Simulation summary

At the LC-ωPBE level, Li4Ba2SrCaBi4 (C2/m) shows an average volume per atom of 29.5 Å³/atom.

At the HSE06 level, a P dopant on a Te site in Be₂SeTe (I-42d) (1 in 16) (remark: doubtful: it includes the strain energy of another functional's geometry) shows a substitution energy of 1.71 eV.

According to PBEsol, an O dopant on a N site (site 4 of 4) in Ta₃Nb₅C₄N₄ (Cm) (1 in 12) has a DOS within ~0.4 eV of E_F of 0.392 states/eV per atom.

At the PBEsol level, the (001) surface of CrCoP (Pnma) (13.1 Å film) shows a DOS within ~0.2 eV of E_F of 0.924 states/eV per atom, a DOS spin polarization near E_F of 21.10 % and a maximum site-projected spin moment of 2.597 μ_B.

At the r2SCAN level, a Ge dopant on a Sb site in PtSbSe (P3m1) (1 in 9) shows a DOS within ~0.4 eV of E_F of 0.407 states/eV per atom.

At the HSE06 level, a Te dopant on a Se site in a sheet of Mg₂SeI₂ (1 in 7) shows a lattice parameter a of 4.046 Å, a thickness t measured between outermost atomic centres of 6.561 Å, a mean dopant-site bond length (CN = 6) of 2.913 Å and a relative change in area per atom of 1.136 %.

At the OFR2 level, a neutral Ag vacancy in Au5Ag (Amm2) (36-atom cell, Ag-rich) (remark: doubtful: it includes the strain energy of another functional's geometry) shows a defect formation energy of 0.89 eV.

According to r2SCAN, a Li dopant on a Cu site in kaliochalcite (KH₃Cu₂S₂O₁₀) (1 in 4) has a substitution energy of -2.36 eV.

According to r2SCAN, a neutral native P interstitial in InAl₃P₂As₂ (Pm) (32-atom cell, from the pure elements) has a defect formation energy of 2.73 eV.

According to r2SCAN+SOC, an Au dopant on a vanadium site in CV₂ (P-3m1) (1 in 18) has a DOS within ~0.4 eV of E_F of 0.514 states/eV per atom.

At the rev-vdW-DF2 level, CrSb₃Se₆S₂ (C2/m) shows a calculated band gap E_g of 0.00 eV.

At the HSE06 level, the (100) surface plane of BaCoTe₂O₈ (C2/m) (12.7 Å film) shows a γ_surf of 0.73 J m-2.

According to PBEsol, the (110) surface plane of PdAuSn (I4mm) (15.0 Å film) has a workfunction of 4.73 eV.

According to r2SCAN, Zr substituting for V in NbVO5 (Pnma) (1 in 4) (remark: doubtful) has a net spin magnetic moment per cell of 1 μ_B.

At the MGGAC level, a neutral H interstitial defect in Hf₃ZrS₇Te (Pm) (24-atom cell) shows a DOS within ~0.4 eV of E_F of 0.230 states/eV per atom.

According to HSE06, Ge substituting for Ga in chalcopyrite CuGaTe2 (I-42d) (1 in 8) (remark: doubtful: it includes the strain energy of another functional's geometry) has a substitution energy of 1.66 eV.

At the PBEsol+DMFT level, NbIrCo₄ (F-43m) shows a long-time d-shell moment in the paramagnet (maximum over sites) of 0.623 μ_B and a maximum instantaneous local moment of a d shell of 1.739 μ_B.

At the HSE12 level, the (100) surface of Mg2LaZn2 (I4/mmm) (6.5 Å film) shows a calculated band gap E_g of 0.00 eV.

At the r2SCAN level, the (11-20) surface plane of Ru₃Pt₂Ni (P3m1) (8.1 Å film) shows a DOS within ~0.2 eV of E_F of 1.421 states/eV per atom.

At the HSE06 level, CoTi2Si2 (P4/mbm) (remark: doubtful: it includes the strain energy of another functional's geometry) shows a ΔH_f of -0.69 eV per atom.

At the r2SCAN0 level, a Cd dopant on a Zn site (site 2 of 2) in MgZn₂O₃ (P2₁/m) (1 in 8) shows a calculated largest E_g near the Fermi energy of 4.480 eV and a calculated energy separation between the highest filled and lowest empty states of 4.480 eV. Experimentally, MgZn2O3 (alloy, P63mc) has a band gap of 3.99 eV (film, optical transmission).

At the r2SCAN level, K₃Ag₃As₂ (R-3m) shows a B_0 of 27 GPa.

According to SG4, a neutral Zn-on-Y antisite defect in Y₂AuZn₇ (P-4m2) (30-atom cell, from the pure elements) (remark: doubtful: it includes the strain energy of another functional's geometry) has a defect formation energy of 2.96 eV.

At the r2SCAN level, a Mg dopant on a Mn site in L10 MnPd (1 in 16) shows a substitution energy of -0.34 eV.